DFT results

When rhombohedral Co₉NbHf₂ (space group R3̄m) is calculated with r2SCAN, the calculated electronic band gap is 0.0 eV. We ran r2SCAN on trigonal Tl₃Pt₂ (space group P3̄m1) and found that its heat of formation is -0.1 eV/atom. When trigonal WTiN₂ (space group P3m1) (-0.8% uniaxial strain along [1-100]) is calculated with PBEsol, the mean lateral strain ε_lat is 0.271 %. We ran optB86b-vdW on NiAs-type titanium monotelluride (space group P6₃/mmc) (at 1.5 GPa) and found that its calculated electronic band gap is 0.0 eV. We ran r2SCAN on NiAs-type barium oxide (space group P6₃/mmc) and found that its effective mass of electrons is 0.56 m0. In the lab, BaO (phase not stated) shows an electron mass of 0.59 m_e (600 K, Hall mobility). We ran TASK on Pb6SiO8 (space group F-43m) and found that its calculated electronic band gap is 3.9 eV. We ran LDA on triclinic Al₄Si₂SeS (space group P1) (remark: doubtful: it includes the strain energy of another functional's geometry) and found that its energy relative to the I4̄ ordering is 41.95 meV/atom. When trigonal AgPt₂Mg₆ (space group P3̄m1) is calculated with HSE06, the density of electronic states g(E) within roughly 0.2 eV on either side of the Fermi level is 0.303 states/eV per atom. When BeAg2SiS4 (space group C2) (C2 order) is calculated with r2SCAN (remark: doubtful), the hole effective mass mh* harmonically averaged over directions is 1.072 m0. We ran LDA on TaRuCoGa (space group F-43m) (+1% biaxial strain in the (111) plane) and found that its atomic orbital magnetic moment (most magnetic element) is 0.030 μB, its E(ε) − E(0) is 3.391 meV/atom and its average in-plane stress (tensile positive) is 4.093 GPa. When low-temperature monoclinic barium bismuthate (space group P2₁/c) (+3% biaxial strain in the (001) plane) is calculated with PET-OMAD-S (machine-learned potential), the cell volume per atom is 17 Å3/atom. In the lab, unstrained BaBiO3 (P21/c) shows a volume of 16.36 Å³/atom (diffraction). We ran r2SCAN on K2AlGaSe4 (space group C2) (C2 order with 33% unlike pairs) and found that its total energy minus that of the C2 configuration in which 100% of pairs are unlike is -1.283 meV/atom. When trigonal PbCa₂O₃ (space group P3̄m1) is calculated with SevenNet-0+D3(BJ) (machine-learned potential), the Voigt–Reuss–Hill shear modulus is 52.32 GPa, the Hill-averaged Young's modulus is 132.2 GPa, the elastic stiffness constant C11 is 164.4 GPa, the elastic stiffness constant C12 is 55.48 GPa, the elastic stiffness constant C13 is 58.49 GPa and the elastic stiffness constant C33 is 162.9 GPa. We ran PET-OMat-S (machine-learned potential) on tetragonal CaSrTe₄ (space group P4/nbm) and found that its lowest optical-branch frequency at the BZ center (negative for an imaginary mode) is 33.58 1/cm. When tetragonal GaZn₂Cu₅ (space group I4/mmm) is calculated with MACE-MPA-0 (machine-learned potential), the compression modulus is 115 GPa. When orthorhombic Ba₅P₄ (space group Cmce) is calculated with LAK (remark: doubtful: it includes the strain energy of another functional's geometry), the heat of formation is -1.2 eV/atom. When tetragonal Pd₆ZrHf (space group P4/mmm) is calculated with PBEsol, the cell volume per atom is 16 Å3/atom. We ran PBEsol on Z phase (CrTaN) and found that its density of electronic states g(E) within roughly 0.2 eV on either side of the Fermi level is 0.357 states/eV per atom, its Voigt–Reuss–Hill shear modulus is 186.3 GPa, its Hill-averaged Young's modulus is 469.2 GPa, its elastic stiffness constant C11 is 611.0 GPa, its elastic stiffness constant C12 is 283.0 GPa and its elastic stiffness constant C13 is 152.5 GPa. When Li8AgAuBr6 (space group Immm) is calculated with SG4 (remark: doubtful: it includes the strain energy of another functional's geometry), the heat of formation is -1.1 eV/atom. When C6H9FO4 (space group P212121) is calculated with PET-MAD-S 1.6+D3(BJ) (machine-learned potential), the cell volume per atom is 9 Å3/atom. Experiment gives it a volume of 8.98 Å³/atom (150 K, diffraction). We ran PBEsol+DMFT on tetragonal CrHf₄C₂N₃ (space group I4mm) (on the lattice of Ti4CrC2N3) and found that its maximum long-time d-shell magnetic moment in the paramagnetic phase is 0.923 μB, its largest instantaneous d-electron local moment is 2.062 μB and its quasi-particle mass in units of the bare band mass is 1.789. We ran N12-SX on Y3TiN (space group Pm-3m) (remark: doubtful) and found that its largest atomic spin magnetic moment is 1.541 μB. When Bi4P2Se3 (space group P-3m1) is calculated with MACE-MPA-0+D3(BJ) (machine-learned potential), the lowest optical-branch frequency at the BZ center (negative for an imaginary mode) is 24.34 1/cm. When orthorhombic Ti₃HfBe₈ (space group Fmmm) (on the lattice of Be8HfZr3) is calculated with HISS, the density of electronic states g(E) within roughly 0.4 eV on either side of the Fermi level is 0.492 states/eV per atom.